DFT results

Q: What does PBE+D3(BJ) give for GeHg2SnO5 (P3m1)?
A: The volume is 14.8 Å³/atom.

Task: estimate the PET-OMAD-S (machine-learned potential) result for CuHfTiBi₃ (Pmm2).
Answer: volume 22.0 Å³/atom

Task: estimate the DFT (PBEsol) result for ordered CdSe₀.₂Te₀.₈ (I4/mmm) (uniaxial strain ε = +1% along [110]).
Answer: calculated band gap 0.00 eV
As measured, unstrained CdSe0.2Te0.8 (alloy, F-43m) has a band gap of 1.43 eV (photoluminescence).

Task: estimate the DFT (PBEsol) result for RbAu₃Se₂ (P-3m1) ((0001)-plane biaxial strain: +3.6%).
Answer: strain normal to the (0001) plane -5.244 %

Q: What does revTPSS give for HfW₃C₂N₂ (Pmm2)?
A: The density of states within about 0.2 eV of the Fermi level is 0.443 states/eV per atom.

Q: What does DFT (PBEsol) give for t-ZrO₂ (uniaxial strain ε = +2.4% along [001])?
A: The volume is 11.3 Å³/atom.
As measured, unstrained ZrO2 (P42/nmc) has a volume of 11.16 Å³/atom (diffraction).

Q: What does SevenNet-l3i5 (machine-learned potential) give for Ni₃Os (I4/mmm)?
A: The formation energy is 0.10 eV/atom.

Q: What does DFT (PBE) give for Zn₂SnGeO₆ (R3) ((0001)-plane biaxial strain: +2%)?
A: The strain normal to the (0001) plane is -1.380 %.